Computed values

With SevenNet-l3i5 (machine-learned potential), we obtain for MgNiSn2O6 (R3) (remark: without LO-TO splitting) a highest zone-center phonon frequency of 591 cm⁻¹.

With evGW0@r²SCAN, we obtain for Sn2HfF8 (C2/m) (+0.75% isotropic strain within the (001) plane) a computed smallest direct gap of 6.886 eV.

Calculations on Re2Sn3Te10 (P-3m1) with r²SCAN+rVV10 yield a formation energy of 0.07 eV per atom.

With r²SCAN, we obtain for Hf2Ga3 (P-1) a density of states within about 0.2 eV of the Fermi level of 0.519 states/eV per atom.

With PBEsol, we obtain for RhPtAl2 (P4/mmm) a bulk modulus of 210 GPa.

Calculations on NaLi2Rh3S6 (R-3) (+1.6% strain applied along the [0001] axis) with mTASK yield a hole mass (harmonic mean over directions) of 1.248 m_e.

With r²SCAN+D3(BJ), we obtain for C14H8Hg2I4S6 (P-1) a volume of 18.1 Å³ per atom. Experiment gives it a volume of 17.91 Å³/atom (100 K, diffraction).

With PBEsol, we obtain for lithium hexahydridoplatinate(IV) (Fm-3m) a volume of 8.0 Å³ per atom.

With RPA@PBEsol, we obtain for VN4 (P-1) (remark: not the ground state; doubtful: it includes the strain energy of another functional's geometry) a formation energy of 0.48 eV per atom.

Calculations on Ag2SnGeSi2P6 (P1) (50% unlike-species pairs, P1 ordering) with HSE06 (remark: doubtful: it includes the strain energy of another functional's geometry) yield a formation energy of -0.07 eV per atom.

Calculations on Ag3BiO4 (I-42m) with MS1 yield a volume of 17.6 Å³ per atom.

Calculations on Bi2STe2 (P2/m) with rev-vdW-DF2 yield a computed smallest direct gap of 0.446 eV. In experiments on Bi2STe2 (R-3m), the band gap is 0.22 eV (polycrystal, from the Seebeck coefficient against temperature).

Calculations on GeO2 (I4/m) with PBEsol (remark: doubtful) yield a hole mass (harmonic mean over directions) of 4.880 m_e.

Calculations on neodymium copper oxide (I4/mmm) with LDA (VWN) yield a density of states within about 0.2 eV of the Fermi level of 2.969 states/eV per atom, a spin polarisation near the Fermi level of 97.48 % and a largest spin moment on one atom of 2.845 μB. In the lab, Nd2CuO4 (I4/mmm) shows an ordered moment of 1.3 μB (for Nd, 0.4 K, neutron diffraction).

Calculations on Sn2TiO4 (P42/mbc) (+3% uniaxial strain along [110]) with PET-OMAD-S (machine-learned potential) yield an energy relative to the unstrained cell of 4.208 meV/atom and a uniaxial stress, positive in tension of 2.875 GPa.

With r²SCAN, we obtain for Li2Au2SeS (C2/m) a volume of 23.5 Å³ per atom.